Simulation summary

Crystal & Symmetry & System & Method & Remark & Result & lab value \\
\hline
KTiPBr2 & P-6m2, no. 187 & at the lattice parameters of KHfPBr2 & DFT-PBEsol & - & electronic DOS in a window of about ±0.2 eV centered on the Fermi energy 0.279 states/eV per atom; isotropic shear modulus μ (Hill approximation) 8.53 GPa; aggregate Young's modulus Y (VRH) 23.11 GPa; elastic constant C11 36.14 GPa; elastic constant C12 31.83 GPa; elastic constant C13 10.83 GPa & - \\
Sn2Si4C3Ge3 & P3m1, no. 156 & under biaxial strain of +1.2% in the (0001) plane & rev-vdW-DF2 & - & a 3.427 Å; lattice constant c 21.04 Å; theoretical density 4.683 g/cm3; mean nearest-neighbor separation 2.172 Å; largest Ge–ligand distance in the first coordination shell 2.452 Å; out-of-plane strain normal to (0001) -0.415 % & - \\
ordered Sn0.3Si0.2Ge0.5 & R3m, no. 160 & - & GFN1-xTB (tight binding) & without LO-TO splitting & highest optical phonon frequency at Γ 380 cm-1 & - \\
R8 Ge & R-3 & +1.6% biaxial strain in the (0001) plane & MACE-MPA-0 (machine-learned potential) & - & V/N 22 Å³ per atom & unstrained Ge (Fd-3m): volume = 22.63 Å³/atom (diffraction) \\
ordered GaSe0.25S0.75 & - & two-dimensional crystal, ΔL/L0 = +1.6% along the in-plane direction orthogonal to a shortest lattice vector, other dimensions clamped & DFT-r2SCAN & - & mean nearest-neighbor separation 2.361 Å; vertical distance between the top and bottom atoms 4.673 Å; shortest S nearest-neighbour distance 2.341 Å; largest S–ligand distance in the first coordination shell 2.368 Å & - \\
zinc oxide (ZnO) & - & shear strain of +1.8% between the [1-100] and [0001] directions & SevenNet-0 (machine-learned potential) & - & energy difference ΔE with respect to the unstrained lattice 0.437 meV atom⁻¹; τ_shear 0.627 GPa & - \\
Ba2TiSnO6 (barium titanium tin oxide) & Fm-3m, no. 225 & - & RPBE & - & V/N 14 Å³ per atom & - \\
ordered In0.25Ga0.75Se0.5S0.5 & P3m1, no. 156 & - & HSEsol & - & theoretical E_gap 1.7 eV & - \\